- hexagonal SiO$_{2}$ in P6$_{2}$22, hexagonal: PBE+D3(BJ) atomic volume 13.8 Å3/atom; vs lab value: volume = 13.23 Å³/atom (diffraction)